LAK gives Cs1 O6 Sc1 Se2 (Pnma) an average volume per atom of 18 Å³ per atom. Experiment gives it a volume of 17.12 Å³/atom (298 K, diffraction).

rVV10 predicts that A15 Nb3Sn (Pm-3n) has an average volume per atom of 19 Å³ per atom. In experiments on it, the volume is 18.42 Å³/atom (diffraction).

r²SCAN+D3 gives anti-ReO3 Cu3N an average volume per atom of 13 Å³ per atom. When it is measured, the volume is 13.87 Å³/atom (diffraction).

PBE0 gives Be (P63/mmc) an average volume per atom of 8 Å³ per atom. Measurements on Be (P63/mmc) find a volume of 8.11 Å³/atom (diffraction).

revPBE+D3 predicts that perovskite SmCrO3 has an average volume per atom of 11 Å³ per atom. Measurements on SmCrO3 (Pm-3m) find a volume of 11.50 Å³/atom (diffraction).

GGA-PBE predicts that Mo2N (I41/amd) has an average volume per atom of 12 Å³ per atom. When Mo2N (I41/amd) is measured, the volume is 11.76 Å³/atom (diffraction).

GGA-PBEsol gives MgIn2S4 (Imma) an average volume per atom of 22 Å³ per atom. In experiments on MgIn2S4 (Fd-3m), the volume is 21.80 Å³/atom (diffraction).

HSEsol predicts that tetragonal TlInSe2 has an average volume per atom of 27 Å³ per atom. In the lab, it shows a volume of 27.77 Å³/atom (diffraction).

optB86b-vdW gives B3 Cr5 (I4/mcm) an average volume per atom of 9 Å³ per atom. In experiments on it, the volume is 9.91 Å³/atom (diffraction).

rev-vdW-DF2 gives perovskite YTiO3 (Pnma) an average volume per atom of 11 Å³ per atom. Experiment gives it a volume of 11.55 Å³/atom (293 K, diffraction).

optB86b-vdW gives TiBr4 (Pa-3) an average volume per atom of 34 Å³ per atom. When it is measured, the volume is 35.67 Å³/atom (diffraction).

rev-vdW-DF2 gives B1 K1 O2 (R-3c) an average volume per atom of 14 Å³ per atom. Experimentally, it has a volume of 14.37 Å³/atom (diffraction).

revPBE predicts that As2 K3 S8 Sm1 (C2/c) has an average volume per atom of 32 Å³ per atom. When it is measured, the volume is 27.49 Å³/atom (220 K, diffraction).

PBE0 predicts that o-Ni4B3 has an average volume per atom of 8 Å³ per atom. As measured, it has a volume of 8.36 Å³/atom (diffraction).

optB86b-vdW predicts that Cs4 Ge1 P4 Se12 (Pca21) has an average volume per atom of 31 Å³ per atom. Experiment gives Cs4 Ge1 P4 Se12 (Pca21) a volume of 32.01 Å³/atom (293 K, diffraction).

GGA-PBEsol gives Eu1 Se2 (I4/mcm) an average volume per atom of 24 Å³ per atom.

HSE06 hybrid DFT predicts that sillenite Bi12GeO20 has an average volume per atom of 16 Å³ per atom. Experimentally, it has a volume of 15.82 Å³/atom (diffraction).

MACE-MPA-0 (a learned potential that was trained on PBE), at its own relaxed structure and not DFT's gives Ho1 Rh1 (Pm-3m) an average volume per atom of 20 Å³ per atom. As measured, it has a volume of 19.26 Å³/atom (diffraction).

r²SCAN0 gives B4 O7 Sr1 (Pmn21) an average volume per atom of 8 Å³ per atom. Experimentally, it has a volume of 8.42 Å³/atom (diffraction).

revTPSS predicts that willemite (Zn2SiO4) has an average volume per atom of 13 Å³ per atom. Experimentally, it has a volume of 12.46 Å³/atom (diffraction).

B3LYP predicts that olivine LiNiPO4 has an average volume per atom of 10 Å³ per atom. Measurements on LiNiPO4 (Pnma) find a volume of 9.81 Å³/atom (diffraction).

r²SCAN+rVV10, at 300 K with vibrations gives chalcopyrite CuGaTe2 an average volume per atom of 27 Å³ per atom.

r2SCAN meta-GGA gives defect chalcopyrite ZnIn2Te4 an average volume per atom of 34 Å³ per atom.

r²SCAN+D4 gives Na2IrO3 (C2/m) an average volume per atom of 11 Å³ per atom.

rVV10 predicts that C1 Re2 (P63/mmc) has an average volume per atom of 12 Å³ per atom.

GGA-PBEsol predicts that Al1 As1 has an average volume per atom of 23 Å³ per atom. When it is measured, the volume is 22.67 Å³/atom (diffraction).

SCAN gives Rh3 Th7 (P63mc) an average volume per atom of 27 Å³ per atom. Experimentally, Rh3 Th7 (P63mc) has a volume of 27.40 Å³/atom (diffraction).

r2SCAN meta-GGA gives Cr1 F2 (P21/c) an average volume per atom of 13 Å³ per atom. Experimentally, it has a volume of 12.96 Å³/atom (diffraction).

HSE06+D3 gives rhombohedral S an average volume per atom of 22 Å³ per atom. In experiments on S (R-3), the volume is 24.10 Å³/atom (diffraction).

PBE0 gives Mn2SiO4 (Pnma) an average volume per atom of 12 Å³ per atom. In experiments on it, the volume is 11.62 Å³/atom (diffraction).

RPBE gives Cs2HfF6 (P-3m1) an average volume per atom of 24 Å³ per atom. Experimentally, Cs2HfF6 (P-3m1) has a volume of 19.65 Å³/atom (diffraction).

r2SCAN meta-GGA gives Ni3P (I-4) an average volume per atom of 11 Å³ per atom. Measurements on Ni3P (I-4) find a volume of 10.98 Å³/atom (diffraction).